Computed values

With HSE, we obtain for Ba4Al6O12Te [I-43m] a mean electron effective mass of 0.38 m_e. With GGA-PBEsol, we obtain for MgHgPb2P4 [I-4] (on the lattice of MgHgSn2P4) an elastic constant C44 of 30.99 GPa, a Poisson's ratio (Hill average) of 0.362, a longitudinal speed of sound in a polycrystal of 3.974 km/s, a transverse speed of sound in a polycrystal of 1.848 km/s and an elastic Debye temperature of 212.2 K. Calculations on Ti2Zr2S7Se [P3m1] with PET-OMat-S+D3(BJ) (machine-learned potential) yield a shear modulus (Hill average) of 29.02 GPa, a Young's modulus (Hill average) of 70.86 GPa, an elastic constant C11 of 125.9 GPa, an elastic constant C12 of 28.88 GPa, an elastic constant C13 of 12.21 GPa and an elastic constant C33 of 56.31 GPa. With rev-vdW-DF2, we obtain for WNbRe2Te8 [Imm2] a volume of 26 Å³/atom. Calculations on SrPt4As6 [C2/c] with r²SCAN yield a volume of 20 Å³/atom. Calculations on C7H6N4O [P-1] with r2SCAN+rVV10 yield a hole mass (harmonic mean over directions) of 4.622 m_e. Calculations on As4N6O [Pnnm] with GGA-PBEsol yield a shear modulus (Hill average) of 41.47 GPa, a Young's modulus (Hill average) of 108.2 GPa, a Poisson's ratio (Hill average) of 0.304, a longitudinal speed of sound in a polycrystal of 6.264 km/s and a transverse speed of sound in a polycrystal of 3.322 km/s. Calculations on TaPt3 [Pm-3m] (+2% biaxial strain in the (110) plane) with HSE yield a calculated band gap of 0.0 eV. With HSE06+BSE, we obtain for Ne [Fm-3m] a binding energy of the lowest direct exciton of 3.924 eV, an energy of the lowest bright exciton of 10.79 eV and a refractive index at 589 nm with excitons of 1.164. When Ne (Fm-3m) is measured, the exciton binding is 4.22 eV (by optical transmission, on a film). Calculations on ReFeGe [P63/mmc] with GGA-PBEsol yield a volume of 13 Å³/atom. With v2-sregTM, we obtain for ScGe2 [Cmcm] (+3.38% shear strain between [100] and [001]) a density of states within about 0.2 eV of the Fermi level of 0.397 states/eV per atom. With MACE-MPA-0 (machine-learned potential), we obtain for Hf3Cr2C4N [R3m] (remark: without LO-TO splitting) a highest zone-center phonon frequency of 659 cm-1.